{"formula": "BaSrZr2O6", "sg": "Fm-3m", "xc": "GGA-PBEsol", "lowest zone-center optical phonon frequency (negative if imaginary) [cm-1]": -145.4}
{"formula": "Ba₂NbO₆Ru", "sg": "P4/mmm, No. 123", "xc": "r2SCAN+rVV10", "magnetic moment [μ_B/atom]": 0.12}
{"formula": "S₂W", "sg": "Pa3̄, No. 205", "xc": "GGA-PBE", "remark": "doubtful: it includes the strain energy of another functional's geometry", "energy relative to the R3m phase [meV/atom]": 679.6}
{"formula": "NbO₄Y", "sg": "Cmmm, No. 65", "xc": "LAK", "transverse acoustic velocity v_T in polycrystalline form [km/s]": 4.002, "elastic Debye temperature θ_D [K]": 558.7}
{"formula": "rock-salt PbTe", "sg": "Fm-3m", "xc": "PBE0@PBE", "theoretical lowest direct bandgap [eV]": 1.575, "experiment": "smallest direct gap = 0.32 eV (rocksalt, 300 K, direct)"}
{"formula": "BPd₄Y", "sg": "P6/mmm, No. 191", "xc": "GGA-PBEsol", "V/N [A^3/atom]": 15.5}
{"formula": "2H-Ge", "case": "+3% uniaxial deformation along [112̄0]", "xc": "PET-OMAD-S (machine-learned potential)", "V/N [A^3/atom]": 23.2, "experiment": "unstrained Ge (Fd-3m): volume = 22.63 Å³/atom (diffraction)"}
{"formula": "Ni₅Pd₃Si₈", "sg": "Cm, No. 8", "case": "[001] axis strained by +3%, remaining dimensions unchanged", "xc": "GGA-PBE", "DOS near E_F (about ±0.4 eV) [states/eV per atom]": 0.320, "ΔE vs. the undeformed cell [meV/atom]": 9.387, "uniaxial stress σ (positive in tension) [GPa]": 7.327}